Crystal	Space group	Case	Functional	Remark	Result	experiment
Ge<sub>2</sub>Sb<sub>2</sub>S<sub>5</sub>	Cm	-	r²SCAN	-	density 4.077 g/cm³; mean distance to the nearest neighbour 2.453 Å; lattice constant a 12.65 Å; lattice constant b 5.481 Å; lattice constant c 8.943 Å; β of the conventional cell 133.8 °	-
MnFe<sub>2</sub>Pd<sub>4</sub>Pt<sub>5</sub>	Pmm2	-	TPSS	-	density of states within about 0.4 eV of the Fermi level 0.839 states/eV per atom; spin polarisation near the Fermi level -26.09 %; largest spin moment on one atom 3.805 μB	-
CoPdNi<sub>2</sub>Ge<sub>4</sub>	Pm	+0.75% uniaxial deformation along [100]	PET-OMat-S (machine-learned potential)	-	volume 14.3 Å³/atom	-
trizinc diantimonide	Pn-3m	-	PBE	doubtful	density of states within about 0.2 eV of the Fermi level 0.260 states/eV per atom	-
Si3C	R3m	-3% uniaxial strain along [0001]	r²SCAN	-	lowest optical phonon at the zone centre (negative if imaginary) 151.6 cm⁻¹	-
gallium monoselenide	C2/m	-	PET-OMat-S+D3(BJ) (machine-learned potential)	-	volume 24.4 Å³/atom	GaSe (P63/mmc): volume 24.13 Å³/atom (diffraction)
manganese gallium nitride	Pm-3m	ferromagnetic configuration	LDA	-	net moment 0.62 μB/atom	-
Sr2HfZrN4	C2/m	+3% uniaxial strain along [100]	PET-OMat-S (machine-learned potential)	-	energy relative to the unstrained cell 11.41 meV/atom; uniaxial stress, positive in tension 8.365 GPa	-
Pb<sub>2</sub>HfSnO<sub>6</sub>	Pmm2	+2% isotropic strain within the (010) plane	r²SCAN	-	longest distance from Hf to its first shell of neighbours 2.135 Å; strain normal to the (010) plane -1.436 %	-
InAl<sub>4</sub>PN<sub>6</sub>	P3m1	cell parameters taken from InAl<sub>4</sub>BN<sub>6</sub>	LDA	-	mean distance to the nearest neighbour 1.826 Å; mean distance from the P site to its first shell of neighbours 1.689 Å	-
tetragonal CsO2	I4/mmm	at 2 GPa	r²SCAN	without LO-TO splitting	top optical phonon 1202 cm-1	CsO2 (I4/mmm) at ambient pressure: highest zone-centre phonon 1134 cm⁻¹ (powder, 295 K, Raman)
WHfSi<sub>2</sub>O<sub>8</sub>	Imm2	+1% isotropic strain within the (001) plane	PBEsol	-	energy relative to the unstrained cell 2.434 meV/atom; mean in-plane stress, positive in tension 4.314 GPa	-
ZrMoN<sub>2</sub>	P-3m1	under biaxial strain of +3% in the (11-20) plane, other dimensions fixed	LDA	-	density of states within about 0.2 eV of the Fermi level 0.323 states/eV per atom	-
ordered Sc<sub>0.6</sub>Al<sub>0.4</sub>N	R-3m	-1.5% isotropic strain within the (0001) plane	PBE	-	theoretical smallest direct gap 1.398 eV	-
magnesium titanium trioxide	I4/mcm	-	rigid-ion Morse (force field)	-	highest zone-centre vibration of the computed cell 944.6 cm⁻¹	-
Sn<sub>4</sub>Hf<sub>3</sub>GeN<sub>8</sub>	Pm	-	LDA	-	shortest distance from Sn to its first shell of neighbours 2.174 Å; longest distance from Sn to its first shell of neighbours 2.265 Å	-